Computed values

[PBEsol+D3] LiSr2NS (P4/mmm): volume = 19.9 Å³/atom
[SevenNet-0 (machine-learned potential)] TiRb2F4Cl2 (C2/m, No. 12): volume = 22.4 Å³/atom
[PBEsol] Sn2ZnMg3O8 (R-3m, No. 166): volume = 11.4 Å³/atom
[PBEsol] PbSr4TeSe4 (I4/m, No. 87): volume = 30.7 Å³/atom
[PBEsol] BaAgGa6 (P4/mmm): volume = 20.5 Å³/atom
[r2SCAN+D3(BJ)-ATM] ZnGa2S2Te2 (C2): volume = 25.5 Å³/atom
[MACE-MPA-0 (machine-learned potential)] Ga2InB2P5 (Cm): volume = 17.6 Å³/atom
[vdW-DF3-opt2] IrNaCs2Cl6 (Fm-3m, No. 225): volume = 26.7 Å³/atom
[PBEsol] calcium hafnium oxide (Cmcm, No. 63): volume = 12.3 Å³/atom
[MS-PBEl] Lu2KF7 (Cmmm, No. 65): volume = 16.8 Å³/atom
[PBEsol] AlAgC4N4 (P-43m, No. 215): volume = 23.0 Å³/atom
[PBEsol] AgAsSe2 (R3m, No. 160): volume = 20.9 Å³/atom [experimental value: AgAsSe2 (R-3m): volume 22.54 Å³/atom (diffraction)]
[PBEsol] SnCaSe2 (C2/m, No. 12): volume = 25.9 Å³/atom
[r2SCAN+D3(BJ)] 1T-zirconium(IV) telluride (P-3m1, No. 164), +4.5% uniaxial strain along [1-100]: volume = 31.6 Å³/atom
[PBEsol] Al2NP (Pmc21, No. 26): volume = 14.7 Å³/atom
[BEEF-vdW] In3Al2AsSb4 (R3m), -0.5% biaxial strain in the (0001) plane: volume = 32.8 Å³/atom
[LDA] magnesium gallium selenide (P-42m, No. 111): volume = 24.2 Å³/atom
[PET-OMat-S (machine-learned potential)] Ni4AlCa (F-43m, No. 216): volume = 13.7 Å³/atom
[PBEsol] Al2In2PAs3 (P-4m2, No. 115), +1% biaxial strain in the (110) plane: volume = 25.0 Å³/atom
[r2SCAN] PbHOBr (P63mc, No. 186): volume = 20.3 Å³/atom
[r2SCAN+rVV10] BiFrBr6 (R-3, No. 148): volume = 35.1 Å³/atom
[SevenNet-0 (machine-learned potential)] sodium metastannate (C2/c, No. 15): volume = 15.3 Å³/atom
[r2SCAN] Sr2OI2 (Ibam, No. 72): volume = 32.2 Å³/atom [experimental value: volume 31.09 Å³/atom (173 K, diffraction)]
[PBEsol] AuTa4 (I4/m, No. 87), -1% biaxial strain in the (110) plane: volume = 17.4 Å³/atom
[BEEF-vdW] Hf2PbSrO6 (Imm2, No. 44): volume = 14.1 Å³/atom
[PBEsol] Al2In2P3N (Pmm2, No. 25): volume = 19.8 Å³/atom
[r2SCAN+SOC] Al2Zn4Ba2SiGe (Amm2, No. 38), -1.5% uniaxial strain along [001]: volume = 21.6 Å³/atom
[r2SCAN] GaB3Sb2As2 (Cm, No. 8), +2% uniaxial strain along [010]: volume = 18.3 Å³/atom
[PBEsol] lanthanum orthophosphate (I41/a, No. 88): volume = 12.2 Å³/atom [experimental value: LaPO4 (P21/c): volume 12.66 Å³/atom (diffraction)]
[r2SCAN] WScO4 (Cmmm, No. 65): volume = 11.6 Å³/atom
[PBEsol] Zn3MgS3Se (R3m, No. 160): volume = 20.8 Å³/atom
[LDA] iridium monosilicide (P4/nmm, No. 129): volume = 13.5 Å³/atom [experimental value: IrSi (Pnma): volume 13.99 Å³/atom (diffraction)]